| formula | space group | method | result | experimental value |
|---|---|---|---|---|
| Y$_6$AuSb$_2$ | P$\bar{6}$2m | r²SCAN+rVV10 | mean atomic volume 27.7 Å³/atom | - |
| LaSnSi | Cmcm | r²SCAN | C$_{44}$ 19.9 GPa; C$_{55}$ 55.4 GPa; C$_{66}$ 53.1 GPa | - |
| ZnV$_2$O$_4$ | P1 | HSE | largest magnitude of the magnetisation integrated over one V-centred atomic sphere 1.53 Bohr magnetons | ZnV2O4 (Fd-3m): ordered moment = 0.65 μB (for V, in the slightly tetragonal phase below 51 K, at 1.8 K, by neutron diffraction, on a powder) |
| cubic pyrochlore Sc$_2$Ge$_2$O$_7$ | - | r²SCAN | ΔE(VB1–VB2) 0.00 eV | - |
| YMgZn17 | R3m | r²SCAN | Im ε$_{inter}$ at ħω = 0.5 eV 170; Im ε$_{inter}$ at ħω = 0.75 eV 105; Im ε$_{inter}$ at ħω = 1 eV 61; Im ε$_{inter}$ at ħω = 1.25 eV 43; Im ε$_{inter}$ at ħω = 1.5 eV 39; Im ε$_{inter}$ at ħω = 2 eV 36 | - |
| Li$_2$ZrCl$_6$ | R$\bar{3}$ | r²SCAN+rVV10 | enthalpy of formation -2.17 eV per atom | - |
| YIrAl | Pnma | r²SCAN | density of states at the Fermi level with spin-orbit coupling 0.53 per eV per atom; atomisation energy per atom including spin-orbit effects 5.69 eV per atom | - |
| ScHfSi$_2$ | Amm2 | r²SCAN | average imaginary part of the interband relative permittivity (800–2500 nm) 25 | - |
| AgTlAt$_2$ | I4/mcm | r²SCAN shifted to the HSE06 gap with spin–orbit coupling | static index of refraction (electronic only) 2.98; ε$_∞$ 8.91; index of refraction n for 589 nm light 3.52; double refraction at long wavelengths 0.038; Δn at 589 nm 0.112; direct absorption edge (α = 1 μm⁻¹) 1.18 eV | - |
| Sr2MgIn8 | P4/mmm | r²SCAN | colour parameter L* 91; CIELAB a* 0.00; b* value 1; CIELAB chroma C* 1 | - |
| NaTbSnCl$_6$ | P$\bar{3}$1c | r²SCAN+rVV10 | mean atomic volume 27.6 Å³/atom | - |
| AuSbO$_3$ | C2/m | r²SCAN | B/G 2.80; longitudinal acoustic velocity 3.81 km s⁻¹; speed of sound (transverse waves) 1.87 km s⁻¹; mean sound speed 2.10 km s⁻¹; Debye temperature (Θ$_D$) 251 K; minimum lattice thermal conductivity κ$_{min}$ 0.68 W/(m·K) | - |
| V$_4$ZnC$_3$ | P6$_3$/mmc | r²SCAN | Im ε$_{inter}$ at ħω = 0.5 eV 51; Im ε$_{inter}$ at ħω = 0.75 eV 40; Im ε$_{inter}$ at ħω = 1 eV 41; Im ε$_{inter}$ at ħω = 1.25 eV 47; Im ε$_{inter}$ at ħω = 1.5 eV 48; Im ε$_{inter}$ at ħω = 2 eV 25 | - |
| Ba$_6$Pt$_2$AgAu | R3 | r²SCAN | mean atoms-in-molecules (AIM) charge on Ba 1.08 e; mean atoms-in-molecules (AIM) charge on Pt -1.78 e; mean atoms-in-molecules (AIM) charge on Ag -1.37 e; mean atoms-in-molecules (AIM) charge on Au -1.52 e | - |
| CeCu2Ge2 | I4/mmm | r²SCAN | mean atoms-in-molecules (AIM) charge on Ce 1.51 e; mean atoms-in-molecules (AIM) charge on Cu -0.15 e; mean atoms-in-molecules (AIM) charge on Ge -0.60 e | - |
| Sc6Pd5Au | Cmmm | r²SCAN | Im ε$_{inter}$ at ħω = 0.5 eV 9.2; Im ε$_{inter}$ at ħω = 0.75 eV 6.5; Im ε$_{inter}$ at ħω = 1 eV 13; Im ε$_{inter}$ at ħω = 1.25 eV 8.0; Im ε$_{inter}$ at ħω = 1.5 eV 6.5; Im ε$_{inter}$ at ħω = 2 eV 4.7 | - |